Simulation summary

orthorhombic ZnGeN$_2$ (Pna2$_1$) by DFT-PBEsol -> volume 11.6 Å³ per atom [lab value: volume 11.40 Å³/atom (diffraction)]
La6AlSb (P4/mmm) by DFT-PBE -> volume 31.3 Å³ per atom
BaTl$_2$ (P6$_3$/mmc) by RPBE -> volume 38.1 Å³ per atom
Zr2Ti3N5 (R-3m), +1% biaxial strain in the (0001) plane by AM05 -> volume 10.5 Å³ per atom
Si$_3$Ge$_5$ (Pm), (010) in-plane biaxial strain of -1% by DFT-PBEsol -> volume 21.5 Å³ per atom
GeSn$_3$C$_4$ (R3m), under 15 GPa pressure by MACE-MPA-0 (machine-learned potential) -> volume 13.5 Å³ per atom
HfZr$_3$O$_8$ (P1), (001) in-plane biaxial strain of -4.5% by DFT-PBE -> volume 11.4 Å³ per atom
Al (Fm-3m) by WC -> volume 16.4 Å³ per atom [lab value: volume 16.41 Å³/atom (diffraction)]
AgInS$_2$ (P3m1) by DFT-PBEsol -> volume 24.1 Å³ per atom [lab value: AgInS2 (R-3m): volume 19.76 Å³/atom (diffraction)]
Al2TaNbS8 (C2), +1.5% biaxial strain in the (001) plane by DFT-PBEsol -> volume 25.1 Å³ per atom
FeS (P4/nmm) by rev-vdW-DF2 -> volume 15.8 Å³ per atom [lab value: volume 17.03 Å³/atom (298 K, diffraction)]
SrCaCo2O4 (I4/mmm) by DFT-PBE -> volume 12.6 Å³ per atom
LiPtCd$_2$ (Fm$\bar{3}$m) by DFT-PBE -> volume 17.7 Å³ per atom
Ge$_2$CO$_6$ (C2), (001) in-plane biaxial strain of -1.6% by SevenNet-l3i5+D3(BJ) (machine-learned potential) -> volume 11.1 Å³ per atom
Ba3ZrRu2O9 (P-3m1) by MACE-MPA-0 (machine-learned potential) -> volume 14.0 Å³ per atom [lab value: Ba3ZrRu2O9 (P63/mmc): volume 13.76 Å³/atom (diffraction)]
Ni3Si (Pm-3m) by DFT-r2SCAN -> volume 10.4 Å³ per atom